Computed values

Sb4Te3 [R-3m]; HSE06+D3(BJ); calculated band gap: 0.00 eV
lutetium oxyfluoride [R-3m]; PBEsol; volume: 12.3 Å³/atom
CuAu-ordered InGaP2 [P-4m2], -2.4% biaxial strain in the (001) plane; LDA; mean electron mass: 0.08 m_e; vs observed: InGaP2 (alloy, F-43m): electron mass = 0.092 m_e (film, optically detected cyclotron resonance)
CdGeSe [P3m1]; LDA; energy of formation: -0.07 eV/atom
Ga2MgN4Sn [Pmm2], uniaxial [010] strain of -1.2%; r2SCAN; volume: 12.6 Å³/atom
Cd6S2SeTe3 [Cm]; WC (remark: doubtful: it includes the strain energy of another functional's geometry); energy of formation: -0.46 eV/atom
Ge9Pb [I-4m2], +1% biaxial strain parallel to (100), zero out-of-plane strain; optPBE-vdW; calculated band gap: 0.00 eV
Cs2O2Pb [P-1]; HSE06; calculated band gap: 2.70 eV
In3Al4P4Bi3 [R3m], on the lattice of In3Al4P4Sb3; r2SCAN; mean distance to the nearest neighbour: 2.520 Å; mean distance from the Bi site to its 4 nearest neighbours: 2.759 Å
BaBiKTe3 [P2_1/m], fixed BaAgBiTe3 cell; r2SCAN; hole mass (harmonic mean over directions): 0.180 m_e
Hf3SiO [Cmcm]; HISS; calculated band gap: 0.00 eV
Cl6CsI [R-3], ε_biax = -1.5% in the (0001) plane; HSE06; lattice constant a: 9.997 Å; lattice constant c: 9.194 Å; density: 2.958 g/cm³; mean distance to the nearest neighbour: 2.625 Å; shortest distance from Cl to its first shell of neighbours: 2.469 Å; longest distance from Cl to its first shell of neighbours: 2.469 Å
ordered GaP0.875Sb0.125 [I-42m], +1.6% biaxial strain parallel to (001), zero out-of-plane strain; TPSS; hole mass (harmonic mean over directions): 0.181 m_e
ordered Mg3Ga0.5Al0.5 [P4/mmm]; SevenNet-l3i5 (machine-learned potential); shear modulus (Hill average): 8.81 GPa; Young's modulus (Hill average): 24.70 GPa; elastic constant C11: 56.28 GPa; elastic constant C12: 34.06 GPa; elastic constant C13: 34.34 GPa; elastic constant C33: 57.59 GPa
Na2S2Sr [I4/mmm]; HSE06; calculated band gap: 3.28 eV
hexagonal strontium nickelate [P6_3/mmc], +2.4% biaxial strain parallel to (11-20), zero out-of-plane strain; HSE06; mean distance to the nearest neighbour: 2.027 Å; shortest distance from Ni to its first shell of neighbours: 1.859 Å; longest distance from Ni to its first shell of neighbours: 1.860 Å
cyanogen [Pbca], at 0.5 gigapascals; HSE06+D3; calculated band gap: 6.14 eV
Cs2Se4U [I4/mmm]; PBEsol; lowest optical phonon at the zone centre (negative if imaginary): 43.15 cm⁻¹
In3Ti2 [P4/m]; HISS; calculated band gap: 0.00 eV
ordered BiGaSe2Te0.25S0.75 [Pm]; LDA; calculated band gap: 0.00 eV
C2N2Te3 [Pnma], at 0.5 gigapascals; rVV10; mean electron mass: 0.62 m_e
Zr2C [P-3m1]; r2SCAN; density: 6.163 g/cm³; mean distance to the nearest neighbour: 2.303 Å; lattice constant a: 3.331 Å; lattice constant c: 5.453 Å; mean distance from the Zr site to its 3 nearest neighbours: 2.303 Å
Sn7Pb7Si2 [P3m1]; MS1; density of states within about 0.4 eV of the Fermi level: 0.217 states/eV per atom
ReNi7 [Fm-3m]; TM (remark: doubtful); volume: 11.0 Å³/atom
ordered Ge0.875Sn0.125 [P-43m]; PBEsol; bulk modulus: 63 GPa
CoIr3 [Pm-3m], ε_biax = +1.2% in the (001) plane; PET-OMAD-S (machine-learned potential); energy relative to the unstrained cell: 7.199 meV/atom; mean in-plane stress, positive in tension: 7.110 GPa
ordered Cs0.25Rb0.75GdS2 [R-3m]; PBEsol; density: 4.816 g/cm³; mean distance to the nearest neighbour: 2.905 Å; lattice constant a: 8.140 Å; lattice constant c: 22.98 Å; mean distance from the S site to its 3 nearest neighbours: 2.769 Å
In4GaP4Sb [Imm2]; WC; volume: 26.4 Å³/atom
NOSb [I2_12_12_1]; HSE06; lattice constant a: 5.353 Å; lattice constant b: 5.830 Å; lattice constant c: 7.901 Å; density: 4.088 g/cm³; mean distance to the nearest neighbour: 1.919 Å; shortest distance from N to its first shell of neighbours: 1.917 Å
Fe2Mn3NiPt2 [Pmm2], ε_biax = +3% in the (001) plane; PBEsol; volume: 12.4 Å³/atom
C14N2H6SeO [P1]; PBEsol+D3(BJ) (remark: doubtful); mean electron mass: 0.51 m_e
Cl4CsK2Tl [P2/m]; SCAN; volume: 33.9 Å³/atom